HISS predicts that an atomically thin sheet of CdCa2I6 [C2/m, monoclinic] (N = 3 layers) has an ionization energy of 7.61 eV.
DFT (PBEsol) predicts that the (010) CdPb5S6 surface [C2/m, monoclinic] (12.3 Å thin film) has an ionization energy of 4.62 eV.
HISS+SOC gives the (100) ZnMg2SSe2 surface [Cmc2_1, orthorhombic] (18.5 Å thin film) an ionization energy of 6.98 eV.
HSE06 hybrid DFT predicts that a (100)-oriented surface of Sc2Te3 (scandium(III) telluride) [Fddd, orthorhombic] (6.1 Å thin film) has an ionization energy of 5.11 eV.
DFT-LDA predicts that an atomically thin sheet of GaIn5TeSe5 [Cm, monoclinic] (1 monolayer) (remark: doubtful) has an ionization energy of 5.81 eV.
WC predicts that a neutral Pb-on-Br antisite (next to 3 Pb) in a sheet of CaPb2Br6 (27-atom cell) (remark: doubtful) has an ionization energy of 5.14 eV.
HSEsol gives the (010) Mg2Ba3As4 surface [C2/m, monoclinic] (6.8 Å thin film) an ionization energy of 3.12 eV.
DFT-LDA predicts that the (11-20) surface of AlBNP [P3m1] (4.7 Å film) has an ionization energy of 5.54 eV.
r2SCAN meta-GGA gives the (010) Y3LaS6 surface [P2_1/m, monoclinic] (6.0 Å thin film) an ionization energy of 6.04 eV.
DFT (PBEsol) predicts that the (010) Ta2Mg2O7 surface [P-1, triclinic] (5.1 Å thin film) has an ionization energy of 6.85 eV.
DFT (PBEsol) predicts that the (110) BaAs2Te2Se6 surface [P-1, triclinic] (8.6 Å thin film) has an ionization energy of 4.85 eV.
HSE06 hybrid DFT gives the (110) AuSr2Sb surface [Fm-3m, cubic] (8.2 Å thin film) an ionization energy of 3.27 eV.
HSE12s gives a sheet of W2Mo3S4Se6 [Cm] (1 layer) an ionization energy of 5.84 eV.
r2SCAN meta-GGA predicts that the (11-20) surface of NaLuSe2 [R-3m] (8.0 Å film) has an ionization energy of 5.23 eV.
r2SCAN meta-GGA gives a neutral Sn-on-Se antisite (next to 2 Hf and 1 Sn) in a sheet of HfSn2S3Se3 (27-atom cell) (remark: doubtful) an ionization energy of 5.45 eV.
rVV10 predicts that an atomically thin sheet of HgTeSe2 [C2/m, monoclinic] (1 monolayer) has an ionization energy of 5.60 eV.
TASK gives a (001) film of BaMgS2 (about 9 Å thick (on the ordered crystal's own axes), with Pb for the outermost Ba) an ionization energy of 5.48 eV.
When ZrSe2 (P-3m1) is measured, the ionisation energy is 6.12 eV (single crystal, (001) face, photoemission). DFT-LDA gives an atomically thin sheet of ZrSe2 (zirconium diselenide) [R-3m, rhombohedral] (N = 2 layers) an ionization energy of 5.80 eV.
AM05 gives the (11-20) BaKSb surface [P6_3/mmc, hexagonal] (8.9 Å thin film) an ionization energy of 2.17 eV.
DFT (PBEsol) predicts that the (010) InAgSTe surface [Cc, monoclinic] (8.6 Å thin film) has an ionization energy of 5.51 eV.
sX-LDA gives a film, in (11-20) orientation, of CrMgRbBr6 (thickness ~10 Å, I replacing the outermost Br atoms) an ionization energy of 6.85 eV.
HSE06 hybrid DFT gives the (100) SnAg2S2Se surface [Cmc2_1, orthorhombic] (12.2 Å thin film) an ionization energy of 5.95 eV.
HSE06 hybrid DFT predicts that the (010) surface of KCN [Cc] (4.4 Å film) has an ionization energy of 7.65 eV.
DFT (PBEsol) predicts that the (100) AuYO surface [P4/nmm, tetragonal] (3.8 Å thin film) has an ionization energy of 5.66 eV.
HISS+SOC predicts that the (100) SnSrLi2Se4 surface [I-42m, tetragonal] (3.5 Å thin film) has an ionization energy of 6.76 eV.
HSE06 hybrid DFT predicts that the (10-10) Sn3Pb3S2Se4 surface [P-3m1, trigonal] (3.6 Å thin film) has an ionization energy of 4.90 eV.
DFT (PBEsol) predicts that the (100) BaBF5 surface [Pmn2_1, orthorhombic] (9.9 Å thin film) has an ionization energy of 8.05 eV.
DFT (PBEsol) predicts that the (100) GaCd2AgS4 surface [I-42m, tetragonal] (14.4 Å thin film) has an ionization energy of 6.28 eV.
HSE06 hybrid DFT predicts that the (001) surface of CaCuO2 [Cmcm] (7.7 Å film) has an ionization energy of 4.68 eV.
HSE06 hybrid DFT predicts that the (100) Al2InNP2 surface [Imm2, orthorhombic] (7.5 Å thin film) has an ionization energy of 6.11 eV.
HISS predicts that the (010) Y2MgF8 surface [C2/m, monoclinic] (10.5 Å thin film) has an ionization energy of 10.78 eV.
HSEsol predicts that the (100) ordered Mg0.25Cd0.25Zn0.5O surface [I-4m2, tetragonal] (8.8 Å thin film) has an ionization energy of 5.36 eV.